| crystal | space group | case | measured | method | result |
|---|---|---|---|---|---|
| HfN | P6₃/mmc | - | - | GGA-PBEsol | N(E_F) 0.275 states/eV per atom |
| TiO₂ | P3₁21 | at 5 GPa | TiO2 (P42/mnm) at ambient pressure: volume = 10.41 Å³/atom (diffraction) | PET-OMat-S (machine-learned potential) | mean atomic volume 14 Å^3/atom |
| YInGa₄Al₂N₈ | Pm | ε_[100] = -1.2%, uniaxial | - | GLLB-SC | calculated lowest direct bandgap 2.735 eV |
| 2H delafossite AgAlO₂ | - | - | volume = 11.09 Å³/atom (diffraction) | SevenNet-0 (machine-learned potential) | mean atomic volume 11 Å^3/atom |